First-principles data

orthorhombic Si2GeO6 (C222, No. 21), under uniaxial strain of +0.8% in the [100] direction; PBEsol+D3; theoretical electronic band gap: 4.43 eV
MoSe2 (molybdenum diselenide), 2D slab, both in-plane lattice constants changed by +0.5%; PBE; EA: 3.94 eV
cubic Mg2Cd (Fm-3m, No. 225); PBE; electronic density of states near the Fermi level (within about 0.2 eV): 0.499 states/eV per atom; Fermi-surface average of v_F: 9.337 10⁵ m/s
orthorhombic SrNiF4 (Cmc2_1, No. 36); PBE+U; cell parameter a: 4.025 angstrom; unit-cell parameter b: 14.68 angstrom; cell length c: 5.673 angstrom [experiment: a = 3.935, b = 14.435, c = 5.653 Å (X-ray diffraction, on the paper's own axes)]
tetragonal Mg2LiPd3In2 (P-4m2, No. 115); r2SCAN+rVV10; DOS at E_F: 0.319 states/eV per atom
monoclinic ordered Hf0.5Zr0.5O2 (Pc, No. 7), under uniaxial strain of +1% in the [100] direction; WC; theoretical lowest direct bandgap: 3.752 eV
rhombohedral CrTaN2 (R-3m, No. 166); PET-OMat-S (machine-learned potential); volume: 9.7 Å³ per atom
monoclinic Nb2O5 (niobia) (P2_1/m, No. 11); PBE+D3(BJ); density: 4.923 g/cc; cell parameter a: 6.687 angstrom; unit-cell parameter b: 3.806 angstrom; cell length c: 7.046 angstrom; lattice angle β of the conventional cell: 90.04 ° [experiment: Nb2O5 (phase not stated): density = 4.47 g/cm³]